Simulation summary

## TaNbO5 (#74)
DFT (PBE) results
V/N: 14.1 Å³ per atom

## CdZnS2 (#186)
DFT (LDA) results
average electron effective mass: 0.14 m_e

## Cd6S3Se2Te (#157)
PBE0@PBE results
calculated minimum direct energy gap: 2.015 eV

## anatase TiO2 (I41/amd), at 6 GPa
DFT (PBE) results
calculated minimum direct energy gap: 2.431 eV
experiment: TiO2 (anatase, I41/amd) at ambient pressure: smallest direct gap = 3.98 eV (experiment quoted from earlier work)

## trigonal Se (P3221), -2.25% uniaxial strain along [11-20]
DFT (LDA) results
direction-averaged hole mass mh (harmonic mean): 0.219 m_e
experiment: unstrained Se (trigonal, P3121): hole mass = 1.4 m_e (density-of-states)

## YScPb (#139)
PET-OMat-S (machine-learned potential) results
remark: without LO-TO splitting
highest optical phonon frequency at Γ: 202 cm^-1

## MoWSe4 (#164)
PBE+D3(BJ) results
V/N: 19.8 Å³ per atom

## RbLiH2 (#123)
DFT (PBE) results
formation energy per atom: 0.01 eV per atom

## CuBiBr2I2 (#10), at 6 GPa
hybrid DFT (HSE06) results
calculated minimum direct energy gap: 0.949 eV

## Zr3GeO8 (I-42m), -1% uniaxial strain along [110]
PET-MAD-S 1.6 (machine-learned potential) results
V/N: 10.9 Å³ per atom
experiment: unstrained Zr3GeO8 (I-42m): volume = 10.91 Å³/atom (diffraction)

## W3SnSSe7 (#156), -0.8% biaxial strain in the (0001) plane
DFT (LDA) results
DOS within ~0.4 eV of EF: 0.172 states/eV per atom

## CdZnSeTe (R3m)
Stillinger-Weber (force field) results
V/N: 28.1 Å³ per atom